Computed values

crystal  symmetry  system  theory  remark  result  measured
Ag6NAs  P-6m2  -  PET-OMat-S (machine-learned potential)  -  lowest optical phonon at the zone centre (negative if imaginary) -201.7 cm⁻¹  -
ordered Hf0.5Ti0.5S2  #164  -  optB88-vdW  -  theoretical smallest direct gap 0.360 eV  -
CoNi3  #166  -  LDA  -  magnetic moment 0.83 μB/atom  CoNi3 (Fm-3m): saturation moment per atom 0.9 μB (extrapolated to 0 K and infinite field, magnetic induction)
Hg6S5Te  P3m1  -  MACE-MPA-0 (machine-learned potential)  -  lowest optical phonon at the zone centre (negative if imaginary) 15.76 cm⁻¹  -
K2PdC2  P-3m1  -  LDA  -  bulk modulus 44 GPa  -
C14 Laves phase NbFe2  P63/mmc  +1.5% shear strain between [0001] and [1-100]  PBE  -  mean distance to the nearest neighbour 2.520 Å; shortest distance from Fe to its first shell of neighbours 2.379 Å; longest distance from Fe to its first shell of neighbours 2.421 Å  -
Ru3Co2Ni3  #115  -  PET-OMat-S (machine-learned potential)  -  elastic constant C44 142.8 GPa; Poisson's ratio (Hill average) 0.289; longitudinal speed of sound in a polycrystal 5.751 km/s; transverse speed of sound in a polycrystal 3.132 km/s; elastic Debye temperature 454.6 K  -
wurtzite indium(III) phosphide  -  -  PET-OMat-S+D3(BJ) (machine-learned potential)  -  volume 25.6 Å³/atom  InP (F-43m): volume 25.27 Å³/atom (diffraction)
ordered Sr0.5Ca0.5RuO3  #38  -3% uniaxial strain along [010]  PBEsol  -  theoretical band gap 0.00 eV  -
HfSi5N8  #6  on the lattice of GeSi5N8  HSE06@PBE  -  theoretical band gap 4.55 eV  -
TiVMnCo  P4mm  -  PET-OMat-S (machine-learned potential)  -  volume 12.5 Å³/atom  -
Zr2N2S  P-3m1  -2.4% biaxial strain in the (11-20) plane  PET-OMat-S+D3(BJ) (machine-learned potential)  without LO-TO splitting  highest zone-center phonon 603 cm-1  -
HfSSe  #12  at 1.5 GPa  rev-vdW-DF2  -  volume 22.8 Å³/atom  -
dicobalt silicide (Co2Si)  #225  no spin  revPBE  doubtful  density of states within about 0.4 eV of the Fermi level 1.284 states/eV per atom  -
Mo2PS2  #166  at 1.5 GPa  PBE+D3(BJ)  -  density of states within about 0.2 eV of the Fermi level 0.652 states/eV per atom  -
CdPb2Se2Te  #44  -  rSCAN  -  theoretical smallest direct gap 1.162 eV  -
lithium selenogallate (LiGaSe2)  #187  -  PBE+D3(BJ)  -  density of states within about 0.2 eV of the Fermi level 0.479 states/eV per atom  -
tetragonal tungstic oxide  #129  -  PET-OMAD-S (machine-learned potential)  -  bulk modulus 173 GPa  WO3 (P21/c): bulk modulus 27 GPa
AgCuAl2  #187  +3% biaxial strain in the (10-10) plane, other dimensions held  EAM (force field)  -  energy relative to the unstrained cell 17.96 meV/atom; mean in-plane stress, positive in tension 5.691 GPa  -
sodium bismuth sulfide (NaBiS2)  #65  -  PBEsol  doubtful: it includes the strain energy of another functional's geometry  energy relative to the Fdd2 order -26.61 meV/atom  -
Pb2SnNb3O9  P-3m1  +1.6% biaxial strain in the (0001) plane  r²SCAN  -  density of states within about 0.4 eV of the Fermi level 0.344 states/eV per atom; energy relative to the unstrained cell 2.313 meV/atom; mean in-plane stress, positive in tension 2.012 GPa  -
3C-germanium carbide  -  -1.5% biaxial strain in the (110) plane  GFN1-xTB (tight binding)  -  electron effective mass 0.36 m_e  -
TiMoTe4  #187  +0.75% shear strain between [1-100] and [11-20]  r²SCAN  -  density of states within about 0.2 eV of the Fermi level 0.231 states/eV per atom  -
molybdenum phosphide (MoP)  #187  -1% biaxial strain in the (0001) plane  r²SCAN  -  density of states within about 0.2 eV of the Fermi level 0.351 states/eV per atom; mean Fermi velocity 6.726 10⁵ m/s; energy relative to the unstrained cell 3.757 meV/atom; mean in-plane stress, positive in tension -4.181 GPa  -
wurtzite gallium(III) arsenide  -  -  PBEsol0  -  theoretical smallest direct gap 2.153 eV  GaAs (zincblende, F-43m): band gap 1.42 eV (300 K, spectroscopic ellipsometry)
Ta2W2CN3  Imm2  +2.4% uniaxial strain along [100]  PBEsol  -  volume 10.6 Å³/atom  -
TaMo3S8  #44  -  GFN1-xTB (tight binding)  doubtful: it relaxed to a cell whose proportions differ from the given one's by over 8%  density of states within about 0.4 eV of the Fermi level 0.338 states/eV per atom; shear modulus (Hill average) 25.37 GPa; Young's modulus (Hill average) 66.08 GPa; Poisson's ratio (Hill average) 0.302  -
α-Na2MgPb  -  -  MACE-MPA-0 (machine-learned potential)  -  formation energy -0.14 eV/atom  -
tungsten phosphide (WP)  #187  -  PBEsol  -  density of states within about 0.2 eV of the Fermi level 0.380 states/eV per atom; mean Fermi velocity 6.846 10⁵ m/s; Drude plasma energy (mean over directions) 6.009 eV; Drude plasma energy (in the basal plane) 5.638 eV; Drude plasma energy (along c) 6.690 eV; resistivity times mean free path, ρλ (mean over directions) 10.31 10⁻¹⁶ Ω m²  -
MoRu  #187  -1.2% biaxial strain in the (0001) plane  MACE-MPA-0 (machine-learned potential)  -  energy relative to the unstrained cell 5.648 meV/atom; mean in-plane stress, positive in tension -5.231 GPa  -
CuO  -  sheet, on the lattice of SnO  HSEsol  doubtful: this k-mesh is coarse for a metal  work function 4.76 eV  -
ordered Ba0.5Sr0.5HfO3  #123  -2.4% uniaxial strain along [001]  PET-OMAD-S (machine-learned potential)  -  energy relative to the unstrained cell 8.561 meV/atom; uniaxial stress, positive in tension -8.437 GPa  -